* RhIr₃Nb₄ in Pmmm: DFT (r2SCAN) lattice constant a 3.863 Å, lattice constant b 4.045 Å, lattice constant c 8.080 Å
* Ta₃AsP₂ in P-6m2: DFT (r2SCAN) lattice constant a 3.345 Å, lattice constant c 10.09 Å, density 11.55 g/cm³, mean distance to the nearest neighbour 2.544 Å, shortest distance between two atoms 2.526 Å
* ordered CuGa₀.₅Al₀.₅Te₂ in I-4: DFT (r2SCAN) lattice constant a 6.042 Å, lattice constant c 12.00 Å
* CdPb₃SSe₃ in P1, Cu_Cd, substituted fraction x = 1/4: DFT (r2SCAN) lattice constant a 4.223 Å, lattice constant b 7.402 Å, lattice constant c 7.341 Å, change in volume per atom -0.344 %
* SrAsH in P2₁/m, Si_As, substituted fraction x = 1/16: DFT (r2SCAN) lattice constant a 4.372 Å, lattice constant b 4.795 Å, lattice constant c 6.468 Å, mean distance from the doped site to its nearest neighbour 1.554 Å, change in volume per atom 0.240 %
* Al₄N₃P in P3m1, Te_P, substituted fraction x = 1/4: DFT (r2SCAN) lattice constant a 3.239 Å, lattice constant c 11.09 Å, mean distance from the doped site to its 4 nearest neighbours 2.605 Å, change in volume per atom 1.239 %
* ordered Sn₀.₂Si₀.₈ in C2/m: DFT (r2SCAN) lattice constant a 13.27 Å, lattice constant b 3.993 Å, lattice constant c 9.794 Å
* BaN₆ (barium azide) in P2₁/m, Ge_N (site 5 of 6), substituted fraction x = 1/48: hybrid DFT (HSE06) lattice constant a 5.493 Å, lattice constant b 4.382 Å, lattice constant c 9.918 Å, mean distance from the doped site to its 2 nearest neighbours 1.727 Å, change in volume per atom 2.121 %
* Hf₄C₂AsS in P-6m2, Bi_As, substituted fraction x = 1/4: DFT (r2SCAN) lattice constant a 3.403 Å, lattice constant c 12.44 Å, mean distance from the doped site to its 6 nearest neighbours 2.869 Å, change in volume per atom 1.746 %
* ThNI (thorium nitride iodide) in P4/nmm: rev-vdW-DF2 lattice constant a 4.108 Å, lattice constant c 9.211 Å, density 7.967 g/cm³, mean distance to the nearest neighbour 2.735 Å, mean distance from Th to its 4 nearest neighbours 2.350 Å; vs observed: a = 4.107, c = 9.242 Å
* MgP₂ in Pna2₁: DFT (r2SCAN) lattice constant a 9.848 Å, lattice constant b 5.370 Å, lattice constant c 5.242 Å
* InAgMg₂Se₄ in I-42m, Si_In, substituted fraction x = 1/5: DFT (r2SCAN) lattice constant a 6.075 Å, lattice constant c 11.68 Å, mean distance from the doped site to its 4 nearest neighbours 2.407 Å, change in volume per atom -0.800 %
* Ta₂Hf₃S₃Se₇ in P3m1, Cl_Se (site 4 of 7), substituted fraction x = 1/21: r2SCAN+D3(BJ) lattice constant a 3.599 Å, lattice constant c 30.65 Å, mean distance from the doped site to its 3 nearest neighbours 2.642 Å, change in volume per atom -0.457 %
* ZnIn2MnO6 in R3: DFT (r2SCAN) lattice constant a 5.263 Å, lattice constant c 13.86 Å
* BaPtAuBiSb in P21/m: DFT (r2SCAN) lattice constant a 4.950 Å, lattice constant b 4.900 Å, lattice constant c 10.91 Å, density 10.80 g/cm³, mean distance to the nearest neighbour 2.911 Å, β of the conventional cell 91.51 °
* OsCs₂O₂F₄ in C2/m: hybrid DFT (HSE06) lattice constant a 10.75 Å, lattice constant b 6.423 Å, lattice constant c 5.154 Å, density 5.264 g/cm³, mean distance to the nearest neighbour 2.155 Å, β of the conventional cell 91.13 °